Computed values

1. A-type La2O3, +2% [11-20] uniaxial strain: GGA-PBEsol (remark: without LO-TO splitting) highest phonon wavenumber at q = 0 (without LO–TO splitting) 439 cm^-1 [experimental value: unstrained La2O3 (P-3m1): highest zone-centre phonon 408 cm⁻¹ (single crystal, Raman spectroscopy)]
2. rhombohedral PbZnSeTe in R3m, rhombohedral: PET-MAD-S 1.6 (machine-learned potential) (remark: without LO-TO splitting) highest phonon wavenumber at q = 0 (without LO–TO splitting) 179 cm^-1
3. trigonal Co2PdSi6 in P-3m1, trigonal: PET-OMat-S (machine-learned potential) (remark: without LO-TO splitting) highest phonon wavenumber at q = 0 (without LO–TO splitting) 367 cm^-1
4. NaTl-type LiAl, +3% [001] uniaxial strain: GGA-PBE (remark: without LO-TO splitting) highest phonon wavenumber at q = 0 (without LO–TO splitting) 357 cm^-1
5. monoclinic Ag2Cu3NiSn2 in Pm, monoclinic: PET-OMat-S (machine-learned potential) (remark: without LO-TO splitting) highest phonon wavenumber at q = 0 (without LO–TO splitting) 195 cm^-1
6. hexagonal NbB2, ε_biax = +2.4% in the (0001) plane: r2SCAN meta-GGA (remark: without LO-TO splitting) highest phonon wavenumber at q = 0 (without LO–TO splitting) 704 cm^-1
7. AsSbSeTe2, two-dimensional (2D) nanosheet: MACE-MPA-0 (machine-learned potential) (remark: without LO-TO splitting) highest phonon wavenumber at q = 0 (without LO–TO splitting) 205 cm^-1
8. orthorhombic tridymite (SiO2) in C2221, orthorhombic, ε_biax = -0.75% in the (001) plane: GGA-PBEsol (remark: without LO-TO splitting) highest phonon wavenumber at q = 0 (without LO–TO splitting) 1240 cm^-1 [experimental value: unstrained SiO2 (rutile (stishovite), P42/mnm): highest zone-centre phonon 967 cm⁻¹ (Raman scattering)]